Calculated properties

Task: estimate the PBEsol result for NaSc2FeO6 (R-3).
Answer: net magnetic moment 0.30 μB per atom

Task: estimate the PBE result for Hf2MoMnAl2 (Amm2).
Answer: net magnetic moment 0.20 μB per atom

Task: estimate the PET-MAD-S 1.6 (machine-learned potential) result for Pb3CdSeTe3 (Amm2) (remark: without LO-TO splitting).
Answer: highest zone-center phonon frequency 135 cm⁻¹

Q: What does PBEsol give for LiCaAlF6 (LiCAF) (-1.5% equibiaxial strain in (0001))?
A: The computed smallest direct gap is 7.875 eV.
In experiments on unstrained LiCaAlF6 (P-31c), the optical gap is 11.07 eV (VUV absorption edge at 112 nm).

Q: What does MACE-MPA-0 (machine-learned potential) give for FeIr3Ni2Si3 (P3m1)?
A: The volume is 14.0 Å³ per atom.

Q: What does PET-MAD-S 1.6 (machine-learned potential) give for wurtzite InN?
A: The formation energy is -0.13 eV per atom.
Measurements on it find a formation enthalpy of -4.2 kcal/mol (298 K).

Task: estimate the PBEsol result for HfNb2N3 (P4/mmm) (pressurized to 4.5 GPa).
Answer: density of states within about 0.4 eV of the Fermi level 0.427 states/eV per atom

Q: What does SevenNet-l3i5 (machine-learned potential) give for NaLiFe2F6 (Amm2) (under uniaxial strain of +0.5% in the [100] direction) (remark: doubtful: it relaxed to a cell whose proportions differ from the given one's by over 8%)?
A: The energy relative to the unstrained cell is 0.066 meV/atom and the uniaxial stress, positive in tension is 0.355 GPa.

Task: estimate the PBE+U result for W2Fe4O9 (P-3c1).
Answer: lattice constant a 5.204 Å and lattice constant c 14.41 Å

Task: estimate the MACE-MPA-0 (machine-learned potential) result for rhombohedral BaTiO3.
Answer: lowest optical phonon at the zone centre (negative if imaginary) 161.5 cm⁻¹

Task: estimate the SCAN result for NbMoSe3Te (P3m1).
Answer: density of states within about 0.2 eV of the Fermi level 0.636 states/eV per atom

Task: estimate the PBE result for GeHf2O6 (C222) (remark: doubtful).
Answer: hole mass (harmonic mean over directions) 2.789 m_e

Q: What does WC give for Cd2MgS3 (P3m1)?
A: The mean electron effective mass is 0.16 electron masses.

Task: estimate the r2SCAN result for Y2CrCoO6 (P-6m2) (remark: doubtful: it includes the strain energy of another functional's geometry).
Answer: formation energy -2.68 eV per atom

Task: estimate the BLYP result for ordered Ge0.125Si0.875 (Cm) (pressurized to 0.5 GPa).
Answer: computed band gap 0.76 eV

Task: estimate the PET-OMat-S (machine-learned potential) result for MnPdNi6 (P4/mmm).
Answer: formation energy -0.04 eV per atom